Task: estimate the MS2 result for a (112̄0)-oriented surface of CdHgSeTe (R3m) (6.7 Å film).
Answer: electron affinity χ 4.23 eV

Task: estimate the LDA result for a (112̄0)-oriented surface of Li₂NbBiO₆ (R3̄) (7.8 Å film).
Answer: electron affinity χ 6.40 eV

Task: estimate the HSE06@PBE result for a 2D sheet of orthorhombic SnSe (Pnma) (4 layers) (remark: doubtful: the step to a band edge, which was taken from another method's bands, may not hold here).
Answer: electron affinity χ 3.44 eV
In the lab, SnSe (orthorhombic (GeS-type, Pnma)) shows an electron affinity of 4.03 eV ((100) face, photoemission plus optical absorption).

Q: What does HSE03 give for a (112̄0)-oriented surface of Hg₂SeTe (R3m) (4.6 Å film)?
A: The electron affinity χ is 3.82 eV.

Task: estimate the r2SCAN result for a (0 1 0)-oriented surface of HfZrO₄ (Pc) (10.1 Å film).
Answer: electron affinity χ 3.43 eV

Task: estimate the PBEsol result for a (0 1 0)-oriented surface of CaCdS₂O₈ (Amm2) (3.5 Å film).
Answer: electron affinity χ 4.09 eV

Task: estimate the LDA result for a sheet of HfSSe (P3m1) (5 layers) (remark: doubtful).
Answer: electron affinity χ 5.47 eV

Task: estimate the PBE result for a (1 0 0)-oriented surface of HfTiO₄ (C2/m) (5.1 Å film).
Answer: electron affinity χ 3.34 eV

Task: estimate the PBE+D3(BJ) result for a 2D sheet of WSSe (P3m1) (1 layer) (remark: doubtful).
Answer: electron affinity χ 3.95 eV

Q: What does HSE06 give for a (1 0 0)-oriented surface of In₂Te₅ (I4/m) (12.0 Å film)?
A: The electron affinity χ is 4.20 eV.

Task: estimate the PBE+D3(BJ) result for a 2D sheet of GeAsSe (Pnna) (2 layers).
Answer: electron affinity χ 3.93 eV

Q: What does rev-vdW-DF2 give for a 2D sheet of Cr₂F₃Cl₃ (R3) (2 layers) (remark: doubtful)?
A: The electron affinity χ is 5.00 eV.